crystal	symmetry	functional	bulk modulus [GPa]	experiment
TiFeNi6	Fm-3m, No. 225	r2SCAN	210	-
Mg6Se5S	C2/m, No. 12	r2SCAN+rVV10	70	-
Zr3Co4Ge2Si2	Immm, No. 71	PBEsol	187	-
Mg2SnSiN4	I-42m, No. 121	r2SCAN+rVV10	166	-
AgOF	P-1, No. 2	r2SCAN	30	-
GaV4S8	F-43m	r2SCAN	81	bulk modulus 116.3 GPa (single crystal, 295 K, single-crystal synchrotron X-ray diffraction in a diamond anvil cell)
Cs3BS3	P21/c	r2SCAN	14	-
PbLa2Te4	C2/m	r2SCAN+rVV10	32	-